Computed values

According to r2SCAN meta-GGA, LaYAl2O6 in P4/mmm has a B0 of 216 GPa.
According to PET-OMat-S (machine-learned potential), PtNi3SiGe3 in Pm has a B0 of 140 GPa.
At the PET-MAD-S 1.6 (machine-learned potential) level, ordered W0.5Mo0.5O3 in P2_1 shows a B0 of 69 GPa.
As measured, Mn (I-43m) has a bulk modulus of 131 GPa (powder, X-ray diffraction in a diamond anvil cell to 42 GPa). At the DFT (PBE) level, manganese metal in Im-3m (remark: not the ground state; doubtful) shows a B0 of 244 GPa.
According to PET-OMAD-S+D3(BJ) (machine-learned potential), ordered InAs0.5Sb0.5 in P-4m2 has a B0 of 53 GPa.
According to PET-OMat-S (machine-learned potential), PbGe2C3 in P3m1 has a B0 of 131 GPa.
At the PET-OMAD-S (machine-learned potential) level, Ru2Ir2Cu3Al7 in P4mm shows a B0 of 168 GPa.
In experiments on MgS (Fm-3m), the bulk modulus is 78.9 GPa. According to PET-OMat-S (machine-learned potential), wurtzite magnesium sulphide in P6_3mc has a B0 of 55 GPa.
According to PET-MAD-S 1.6 (machine-learned potential), NbVMoSi6 in P2 has a B0 of 177 GPa.
According to EAM (force field), Fe6CoPt in Amm2 has a B0 of 210 GPa.
At the GFN1-xTB (tight binding) level, ZrWS4 in P-6m2 (remark: doubtful: it relaxed to a cell whose proportions differ from the given one's by over 8%) shows a B0 of 58 GPa.
At the DFT (PBEsol) level, ordered GaTe0.5S0.5 in R-3m shows a B0 of 65 GPa.
As measured, Ge (Fd-3m) has a bulk modulus of 77 GPa (diamond structure, single crystal). At the PET-OMAD-S (machine-learned potential) level, diamond-cubic germanium in Fd-3m shows a B0 of 64 GPa.
Experiment gives Ru (P63/mmc) a bulk modulus of 321 GPa. According to DFT (PBEsol), fcc ruthenium metal has a B0 of 344 GPa.
At the MACE-MPA-0 (machine-learned potential) level, KLaZr2O6 in Fm-3m shows a B0 of 164 GPa.
At the SevenNet-l3i5 (machine-learned potential) level, Sr2SnNbO6 in P4/mmm shows a B0 of 148 GPa.